Calculations on ordered Si0.5Ge0.5 (P63/mmc) with LDA yield an electronic density of states near the Fermi level (within about 0.2 eV) of 0.368 states/eV per atom, a mean Fermi velocity ⟨v_F⟩ of 10.97 10⁵ m/s, a Hill-averaged shear modulus G_H of 30.84 GPa, a Hill-averaged Young's modulus of 82.62 GPa, a total-energy difference E − E_P3m1 of 259.4 meV atom⁻¹ and a Poisson's ratio (Hill) of 0.340. With PBE, we obtain for VTaLi2O6 (R3) (remark: without LO-TO splitting) a top zone-centre optical mode of 874 cm⁻¹. Calculations on InGa2P3 (P3m1) (ε_biax = -2.25% in the (0001) plane) with r²SCAN yield a hole eff. mass (directional harmonic avg.) of 0.258 m_e. With PBEsol, we obtain for SbFeO2F2 (C2/c) a volume of 13.1 Å³ per atom. When it is measured, the volume is 13.15 Å³/atom (293 K, diffraction). Calculations on PtScSb (F-43m) (in the unit cell of YPtSb) with r²SCAN yield a calculated E_g^dir of 0.242 eV. Calculations on Mg5ZnO6 (C2/m) with PBEsol yield a volume of 9.4 Å³ per atom. With LDA, we obtain for Mo3AlC2 (P63/mmc) an electronic density of states near the Fermi level (within about 0.4 eV) of 0.699 states/eV per atom. Calculations on GeSiS2Se2 (C2) (+1% [001] uniaxial strain) with PBEsol yield a hole eff. mass (directional harmonic avg.) of 1.036 m_e, an energy difference ΔE with respect to the unstrained lattice of 0.209 meV atom⁻¹ and an applied uniaxial stress (σ > 0 for tension) of 0.270 GPa. With vdW-DF, we obtain for aluminium hydride (Pnnm) (-1% [100] uniaxial strain) a volume of 10.1 Å³ per atom. Experiment gives unstrained AlH3 (Pnnm) a volume of 9.52 Å³/atom (293 K, diffraction). With PBEsol, we obtain for SrMnPbBi (I4/mmm) (remark: not the ground state) an electronic density of states near the Fermi level (within about 0.2 eV) of 0.894 states/eV per atom, a spin polarisation near the Fermi level of -22.01 % and a maximum atom-resolved spin moment of 3.680 μ_B. With PBEsol, we obtain for TiHfN (Cmmm) (-3% strain along [010], no Poisson relaxation) an electronic density of states near the Fermi level (within about 0.2 eV) of 0.444 states/eV per atom, an energy difference ΔE with respect to the unstrained lattice of 17.57 meV atom⁻¹ and an applied uniaxial stress (σ > 0 for tension) of -14.41 GPa. With PW91, we obtain for InAgSr2O4 (P4/mmm) an electron effective mass of 0.31 m_e.